K2 S1 Se3 Zn1 Zr1 in Cm by DD-r²SCANH with spin-orbit coupling => computed band gap 1.70 eV
PtAs2 in Pa-3 by HSE => computed band gap 0.68 eV [lab value: band gap 0.8 eV (thermal gap)]
LiIr2Te4 in R-3m by r²SCAN+rVV10 => computed band gap 0.00 eV
Ca2 O7 V2 in P41212 by r²SCAN => computed band gap 3.62 eV [lab value: Ca2 O7 V2 (P-1): band gap 2.67 eV (powder, UV-visible absorption edge)]